First-principles data

- vacancy-ordered double perovskite cesium hexachlorostannate: PET-OMAD-S+D3(BJ) (machine-learned potential) atomic volume 28.2 Å³ per atom [experimental value: volume 30.97 Å³/atom (diffraction)]
- Al2B3N5 (R3m, #160), under uniaxial strain of +3% in the [0001] direction, other dimensions fixed: DFT (PBEsol) average electron effective mass 0.46 m_0
- SnSi3 (Fmm2): PET-MAD-S 1.6 (machine-learned potential) atomic volume 24.8 Å³ per atom
- GaTi6Sb (P-6m2, #187): PET-OMat-S (machine-learned potential) formation energy per atom -0.33 eV atom⁻¹
- NiHfSi (F-43m, #216), (001) biaxial strain, ε = -3%: DFT (PBE) average electron effective mass 0.70 m_0
- Sn6GeSi3 (Cm, #8): SevenNet-0 (machine-learned potential) (remark: without LO-TO splitting) maximum zone-center phonon frequency (no LO-TO splitting) 403 1/cm
- MgHgSeTe (R3m, #160): PET-MAD-S 1.6 (machine-learned potential) bulk modulus B 42 GPa
- litharge (lead(II) oxide): r²SCAN+rVV10 theoretical minimum direct energy gap 2.511 eV [experimental value: smallest direct gap 2.84 eV (300 K, optical absorption)]
- Bi2ZrMg (R-3m, #166), +1% strain applied along the [0001] axis: MACE-MPA-0 (machine-learned potential) atomic volume 27.6 Å³ per atom
- Mo3TiSe4Te4 (P3m1, #156), (0001) biaxial strain, ε = -1%: PBE+D3(BJ) lattice parameter a 3.374 Å, cell parameter along the c axis 26.43 Å, calculated density 7.408 g/cm3, average nearest-neighbor distance ⟨dNN⟩ 2.606 Å, d_min(Se–first shell) 2.502 Å, d_max from Se to its first coordination shell 2.547 Å
- WC-type HfS (P-6m2): MACE-MPA-0 (machine-learned potential) Hill-averaged shear modulus GH 97.42 GPa, Young's modulus (Voigt–Reuss–Hill average) 243.9 GPa, elastic constant C11 281.1 GPa, elastic constant C12 87.67 GPa, elastic constant C13 111.9 GPa, elastic constant C33 290.4 GPa
- ferroelectric lithium niobate (R3c, #161), under 6 GPa pressure: r2SCAN meta-GGA directionally averaged hole effective mass (harmonic mean) 1.661 m_0
- Y2MgO4 (I4/mmm, #139), under 4 GPa pressure: HSE06@PBE theoretical energy gap 4.81 eV
- CuAg (P4/mmm, #123), -1.5% strain applied along the [001] axis: EAM (force field) strain-induced change in total energy 0.813 meV/atom, σ_uniaxial (tensile > 0) -1.169 GPa
- vanadium(II) chloride (C2/m, #12), (001) biaxial strain, ε = -1%: PBE+D3(BJ) lattice parameter a 5.768 Å, b-axis lattice constant 3.545 Å, cell parameter along the c axis 5.872 Å, calculated density 3.373 g/cm3, average nearest-neighbor distance ⟨dNN⟩ 2.441 Å, d_min(V–first shell) 2.441 Å [experimental value: unstrained VCl2 (hexagonal, P-3m1): density 3.09 g/cm³]
- MoV2O8, two-dimensional crystal: DFT (PBEsol) (remark: doubtful) ionization energy 8.24 eV
- Al2RhCo (P4/mmm, #123): DFT (PBE) atomic volume 12.7 Å³ per atom
- hexagonal barium titanate, under uniaxial strain of +2% in the [0001] direction, other dimensions fixed: r2SCAN meta-GGA theoretical minimum direct energy gap 2.224 eV [experimental value: unstrained BaTiO3 (tetragonal, P4mm): smallest direct gap 3.05 eV (single crystal, 298 K, from k^2 extrapolation, optical absorption edge)]
- HfSnO4 (Pmmn), at 8 GPa: HSE06@PBE theoretical minimum direct energy gap 3.839 eV
- PbCdP2 (P-4m2, #115), under 2 GPa pressure: PET-OMAD-S (machine-learned potential) atomic volume 25.6 Å³ per atom
- NiCo4Ge (P-6m2, #187), under 7.5 GPa pressure: r2SCAN meta-GGA lattice parameter a 3.944 Å, cell parameter along the c axis 4.851 Å, calculated density 9.329 g/cm3, average nearest-neighbor distance ⟨dNN⟩ 2.301 Å, d_min(Co–first shell) 2.277 Å, d_max from Co to its first coordination shell 2.598 Å
- fcc lithium: AM05 atomic volume 20.1 Å³ per atom [experimental value: volume 21.35 Å³/atom (diffraction)]
- TlAlSSe (R3m), +2.25% biaxial strain in the (0001) plane: optB88-vdW (remark: doubtful: so small a gap may close between the k-points) theoretical energy gap 0.08 eV
- Al3As2Sb (I-4m2, #119): PET-MAD-S 1.6 (machine-learned potential) bulk modulus B 61 GPa